Calculated properties

At the DFT (PBEsol) level, the sodium indium gallium nitride Na3In3Ga2N6 (P-6) shows a volume of 14.4 Å³ per atom.

According to DFT (PBEsol), CdAsP (C2) has a volume of 23.0 Å³ per atom.

According to r2SCAN+D3(BJ), B19 IrW (ε_[001] = +2.4%, uniaxial) has a volume of 14.9 Å³ per atom. Experimentally, unstrained IrW (Pmma) has a volume of 14.78 Å³/atom (diffraction).

At the DFT (PBEsol) level, intermetallic Zr6CuBi2 (P-62m) shows a volume of 21.8 Å³ per atom.